First-principles data

Task: estimate the r2SCAN result for Gd3Si2S8At (C2/c).
Answer: calculated E_gap 2.13 eV

Task: estimate the HSE06 result for HfV2F8 (C2/m).
Answer: calculated E_gap 3.69 eV

Q: What does HSE06 give for Cs2Pu3Br8 (C2/m)?
A: The calculated E_gap is 0.40 eV.

Task: estimate the HSE06 result for Ba3GeO5 (P4/ncc).
Answer: calculated E_gap 4.68 eV

Task: estimate the r2SCAN result for La2Ag2In (Cmmm).
Answer: calculated E_gap 0.00 eV

Q: What does HSE06 give for BiSe2 (bismuth diselenide) (C2/m)?
A: The calculated E_gap is 1.03 eV.

In experiments on GeAs2 (Pbam), the band gap is 1.06 eV.
Task: estimate the HSE06 result for GeAs2 (germanium diarsenide) (Pbam).
Answer: calculated E_gap 1.26 eV

Task: estimate the HSE06 result for Sc6Ge2Te3Se (C2/m).
Answer: calculated E_gap 0.00 eV

Q: What does HSE06 give for PaOAt2 (R3m)?
A: The calculated E_gap is 1.34 eV.

Q: What does HSE06 give for Li5NCl2 (R-3m)?
A: The calculated E_gap is 3.13 eV.

Task: estimate the HSE06 result for K2GaB5O10·4H2O (C2221).
Answer: calculated E_gap 6.69 eV

Task: estimate the HSE06 result for C18H10FeN4 (P-1).
Answer: calculated E_gap 2.01 eV

Q: What does r2SCAN+rVV10 give for Ba5OS4 (I4)?
A: The calculated E_gap is 2.59 eV.

Q: What does HSE06 give for MnHfTaO6 (P42nm)?
A: The calculated E_gap is 2.77 eV.

Q: What does r2SCAN give for SrPd9As2 (I41/amd)?
A: The calculated E_gap is 0.00 eV.

Q: What does r2SCAN give for BaZn2P2 (Pnma)?
A: The calculated E_gap is 0.62 eV.

Task: estimate the GW (G0W0@r2SCAN) result for Mg2HgCdS4 (I-42m).
Answer: calculated E_gap 3.07 eV

Q: What does HSE06 give for FrNa2SbS4 (I-42m)?
A: The calculated E_gap is 3.45 eV.

Q: What does HSE06 give for Cu3NpBr8 (R-3m)?
A: The calculated E_gap is 0.00 eV.

Task: estimate the r2SCAN result for HfMnIr2 (Pmmm).
Answer: calculated E_gap 0.00 eV

When Ga (phase not stated) is measured, the band gap is 0 eV (a metal, no gap).
Q: What does r2SCAN give for Ga (gallium) (Cmcm)?
A: The calculated E_gap is 0.00 eV.

Q: What does HSE06 give for CsPuCl5 (C2/c)?
A: The calculated E_gap is 2.48 eV.

Task: estimate the HSE06 result for CrB2O4 (C2/c).
Answer: calculated E_gap 3.29 eV

Task: estimate the r2SCAN+U result for BaPu(PO4)2 (C2/m).
Answer: calculated E_gap 1.78 eV

Task: estimate the HSE06 result for Cs2TlInBr6 (Fm-3m).
Answer: calculated E_gap 2.26 eV

Q: What does r2SCAN give for AcPdPt2Ga2 (P-3m1)?
A: The calculated E_gap is 0.00 eV.

Task: estimate the HSE06 result for Fe4OF7 (P21).
Answer: calculated E_gap 1.72 eV

Task: estimate the r2SCAN+rVV10 result for CaLa3P4 (Pm-3m).
Answer: calculated E_gap 0.00 eV

Task: estimate the HSE06 result for C13H15BrF4N2 (Cc).
Answer: calculated E_gap 4.13 eV

Task: estimate the HSE06 result for Cs2KCuCl6 (Fm-3m).
Answer: calculated E_gap 1.89 eV

Q: What does HSE06 give for Rb3Li2TiF9 (P-3m1)?
A: The calculated E_gap is 5.56 eV.

Task: estimate the HSE06 result for Cs2Rb2Sb2O5 (Cm).
Answer: calculated E_gap 3.91 eV